Calculated properties

tetragonal RuNiSi4 (space group P4/mmm, No. 123) / PBE / lattice parameter a 3.891 Å / cell length c 5.658 Å
alpha-quartz GeO2 (space group P3_121, No. 152) / PBEsol / lattice parameter a 4.988 Å / cell length c 5.692 Å [measured: a = 4.986, c = 5.647 Å (hexagonal)]
pyrite-type PdSe2, substitutional Co on the Pd site (CoPd), 1 out of 8 / PBEsol / lattice parameter a 6.097 Å / average distance from the dopant site to its 6 nearest neighbors 2.388 Å / relative change in volume per atom -2.660 %
InTe (space group C2/m) / PBEsol / lattice parameter a 12.24 Å / lattice parameter b 4.437 Å / cell length c 4.768 Å / density ρ 6.609 g/cm^3 / mean nearest-neighbour (NN) spacing 2.862 Å / β (conventional cell) 109.8 ° [measured: InTe (tetragonal, I4/mcm): density 6.29 g/cm³]
hexagonal PtPdSi (space group P-62m, No. 189) / PBEsol / lattice parameter a 6.415 Å / cell length c 3.584 Å / density ρ 12.86 g/cm^3 / mean nearest-neighbour (NN) spacing 2.439 Å / shortest interatomic distance 2.379 Å
pyrite-type NiS2 (space group Pa-3) / PBEsol / lattice parameter a 5.521 Å [measured: a = 5.677 Å (pyrite)]
CsAgF3 perovskite (space group I4/mcm), O substituting for F (5-fold site), 16.7% O / PBE / lattice parameter a 6.332 Å / cell length c 9.499 Å / avg. dopant–NN distance 2.012 Å / relative change in volume per atom 0.474 %
orthorhombic LaPtInSi2 (space group Pmm2, No. 25), substitutional Ge on the Si site (GeSi) (site 3 of 4), 25% Ge-doped / PBE / lattice parameter a 4.443 Å / lattice parameter b 4.493 Å / cell length c 10.53 Å / average distance from the dopant site to its 5 nearest neighbors 2.673 Å / relative change in volume per atom 1.840 %
AgCu2Sn (space group Pmn21) / PBEsol / lattice parameter a 4.438 Å / lattice parameter b 5.024 Å / cell length c 5.514 Å / density ρ 9.554 g/cm^3 / mean nearest-neighbour (NN) spacing 2.706 Å / shortest interatomic distance 2.685 Å
tetragonal In5As4Sb (space group I-4m2, No. 119) / PBEsol / lattice parameter a 4.377 Å / cell length c 30.77 Å / density ρ 5.608 g/cm^3 / mean nearest-neighbour (NN) spacing 2.663 Å / shortest interatomic distance 2.649 Å
tetragonal HfAl (space group P4/mmm, No. 123), substitutional Nb on the Hf site (NbHf), 6.25% Nb-doped / r2SCAN / lattice parameter a 2.976 Å / cell length c 4.160 Å / average distance from the dopant site to its 12 nearest neighbors 2.934 Å / relative change in volume per atom -0.578 %
NaCl-type LiH, substitutional Na on the Li site (NaLi), 1 out of 27 / PBE / lattice parameter a 4.059 Å / average distance from the dopant site to its 6 nearest neighbors 2.157 Å / relative change in volume per atom 2.859 %
C15 NaAu2, substitutional Ga on the Au site (GaAu), 1 out of 16 / PBE / lattice parameter a 7.915 Å / average distance from the dopant site to its 6 nearest neighbors 2.680 Å / relative change in volume per atom -0.798 %
chalcopyrite ZnSiP2 (space group I-42d, No. 122) / PBE / lattice parameter a 5.419 Å / cell length c 10.54 Å [measured: a = 5.4, c = 10.44 Å]
ZrPt2Se3Te3, nanosheet / r2SCAN / lattice parameter a 3.860 Å / lattice parameter b 19.50 Å / vertical distance between the top and bottom atoms 3.321 Å
monoclinic HfTiSi4 (space group P2/c, No. 13) / PBE / lattice parameter a 6.082 Å / lattice parameter b 4.932 Å / cell length c 6.086 Å